| formula | space group | lab value | theory | remark | result |
|---|---|---|---|---|---|
| AgGeYb | No. 189 | a = 7.05, c = 4.14 Å (ZrNiAl type, 298 K) | PBE | - | lattice constant a 7.172 Å; lattice constant c 4.273 Å |
| CsO6ScSe2 | No. 62 | a = 17.48, b = 5.604, c = 6.992 Å (298 K, diffraction, on the paper's own axes) | MS2 | - | lattice constant a 17.733 Å; lattice constant b 5.626 Å; lattice constant c 7.072 Å |
| GeIr | No. 62 | a = 5.605, b = 3.484, c = 6.296 Å (orthorhombic MnP-type, Pnma setting, single crystal X-ray diffraction, on the paper's own axes) | RPBE | - | lattice constant a 5.631 Å; lattice constant b 3.631 Å; lattice constant c 6.372 Å |
| FeTi | No. 221 | a = 2.976 Å | r2SCAN0 | - | lattice constant a 3.100 Å |
| Hf2SnC MAX phase | P63/mmc | a = 3.32, c = 14.388 Å | LDA | - | lattice constant a 3.273 Å; lattice constant c 14.259 Å |
| alpha-AlBO4Pb | - | a = 6.921, b = 5.713, c = 8.021 Å (295 K, powder neutron diffraction, on the paper's own axes) | r2SCAN | - | lattice constant a 7.013 Å; lattice constant b 5.746 Å; lattice constant c 8.046 Å |
| Ba3ClO10P3 | No. 29 | a = 14.277, b = 5.597, c = 14.159 Å (293 K, diffraction, on the paper's own axes) | revPBE+D3 | - | lattice constant a 14.264 Å; lattice constant b 5.623 Å; lattice constant c 14.257 Å |
| AuGeY | No. 186 | a = 4.406, c = 7.301 Å (single crystal, 295 K, single-crystal X-ray diffraction) | LDA | - | lattice constant a 4.375 Å; lattice constant c 7.144 Å |
| C2CoLu | No. 38 | a = 3.421, b = 4.488, c = 5.989 Å (295 K, powder X-ray diffraction, on the paper's own axes) | LDA | - | lattice constant a 3.355 Å; lattice constant b 4.412 Å; lattice constant c 5.807 Å |
| cotunnite-type CaH2 | Pnma | a = 5.97, b = 3.602, c = 6.834 Å (150 K, diffraction, on the paper's own axes) | r2SCAN+D3 | - | lattice constant a 5.838 Å; lattice constant b 3.530 Å; lattice constant c 6.717 Å |
| NiAs-type PbPt | - | a = 4.258, c = 5.467 Å (anti-NiAs type, 298 K) | LDA | - | lattice constant a 4.257 Å; lattice constant c 5.440 Å |
| half-Heusler lithium zinc phosphide | - | a = 5.779 Å (experimental value quoted from Pearson's Handbook) | LAK | - | lattice constant a 5.766 Å |
| palmierite-type strontium phosphate | - | a = 5.388, c = 19.786 Å (300 K, diffraction) | revPBE | - | lattice constant a 5.520 Å; lattice constant c 20.273 Å |
| ilmenite nickel titanate | No. 148 | a = 5.05, c = 13.85 Å (E2_2) | PBE+D3 | D3 may have made this false | lattice constant a 5.038 Å; lattice constant c 13.693 Å |
| hcp Gd | P63/mmc | a = 3.636, c = 5.782 Å (hcp) | AM05 | - | lattice constant a 3.562 Å; lattice constant c 5.677 Å |
| AlNi2Ti | No. 225 | a = 5.872 Å (Cu2MnAl type) | revPBE+D3 | - | lattice constant a 5.788 Å |